Simulation summary

NiTeO₃ (Pnma) by r2SCAN+U → crystal density 6.63 g cm⁻³
Mn₅GeB₂ (I4/mcm), (001) surface plane by RPBE (remark: on (001), next to Mn) → dissociative adsorption barrier of gas-phase N₂ (RPBE) 0.97 eV, N₂ dissociation TS energy (RPBE) 0.97 eV
coesite (SiO₂) (C2/c) by r2SCAN meta-GGA → high-frequency dielectric constant ε∞ (r2SCAN) 2.54; vs expt.: SiO2 (amorphous): electronic permittivity 2.13
ordered Na₀.₅Li₀.₅GaSi₂O₆ (C2) by r2SCAN+rVV10 → enthalpy of formation -2.75 eV per atom
Sr (Im3̄m) by r2SCAN+rVV10 → bulk modulus B0 12 GPa; vs expt.: Sr (fcc, Fm-3m): bulk modulus 11.61 GPa (298 K, annealed)
ordered Ba₀.₇₅Sr₀.₂₅MoO₄ (P1) by HSE06 hybrid DFT → net magnetic moment μ 0.00 μB per atom
iron cobalt silicide (Fe₃Co₄Si) (I4/mmm) by r2SCAN meta-GGA → net magnetic moment μ 1.97 μB per atom
fresnoite (Ba₂TiSi₂O₈), (210) surface plane by r2SCAN meta-GGA (remark: from the mean of two faces 2.0 eV apart; about 0.8 eV less on a face of like energy; a learned potential puts a cut that couldn't be used 0.43 J/m² lower) → electron affinity (semilocal DFT) 2.24 eV, semilocal IP 6.64 eV
strontium titanium oxide (Sr₂Ti₆O₁₃) (C2/m) by r2SCAN+U → net magnetic moment μ 0.00 μB per atom
yttrium thallium telluride (Y₅Tl₂Te₂) (Cmce) by r2SCAN+rVV10 → lowest formation energy of an AB + BA antisite defect pair 0.79 eV
Sr3Pd2Zn2P4 (P-3m1) by r2SCAN meta-GGA → enthalpy of formation -0.99 eV per atom
scandium molybdenum aluminum carbide (Sc₂Mo₄Al₃C₃) (Cmcm) by r2SCAN meta-GGA → shear elastic modulus 101 GPa, Young's modulus E 253 GPa
Ba2ScMoO6 (I4/mmm) by r2SCAN+U → cell volume per atom 13.8 Å³/atom
CaVSi₂O₆ (C2/c) by r2SCANh → cell volume per atom 11.2 Å³/atom
lanthanum aluminum germanide (La₃AlGe) (Pmc2₁) by r2SCAN meta-GGA → Wulff-averaged surface energy 0.93 J/m², percentage area of the main crystallographic form in the equilibrium habit 23 %, flatness of the Wulff polyhedron 1.006, Wulff shape elongation 1.01, sphericity of the equilibrium crystal shape 0.96, formation energy of a 5 nm nanoparticle -0.385 eV per atom
Y2Te5 (Cmcm) by HSE06 hybrid DFT → calculated energy band gap 0.00 eV
copper gallium selenide (Cu₅Ga₉Se₁₆) (P4̄m2) by HSE06 hybrid DFT → calculated energy band gap 1.15 eV
Ba7LuTa16O48 (Cm) by B3LYP → enthalpy of formation -3.29 eV per atom
Nb₂RhGa₃ intermetallic (P6₃/mmc) by r2SCAN meta-GGA → net magnetic moment μ 0.00 μB per atom
Pt₃Ag₂ intermetallic (R3̄m), fluorine at an interstitial site (Fᵢ) by r2SCAN meta-GGA → binding energy of an extra fluorine atom to the host lattice -0.61 eV, volume occupied by a single inserted F atom 16.3 Å³, F-induced change in net cell magnetic moment (one atom added) 0.00 μB
sodium lithium cadmium oxide (NaLiCdO₂) (P3m1) by HSE06 hybrid DFT → calculated minimum direct band gap 2.64 eV, calculated Eg (with SOC) 2.64 eV
Ho₂NiIn intermetallic (Cmcm) by r2SCAN meta-GGA → crystal density 9.05 g cm⁻³, energy above the lowest-energy combination of other phases 45 meV/atom, D(EF) 0.55 per eV per atom
AgReO4 (I41/a) by r2SCAN+rVV10 → cell volume per atom 13.5 Å³/atom; vs expt.: volume 14.18 Å³/atom (297 K, diffraction)
Nb₄W₃ intermetallic (R3̄m) by r2SCAN meta-GGA → net magnetic moment μ 0.00 μB per atom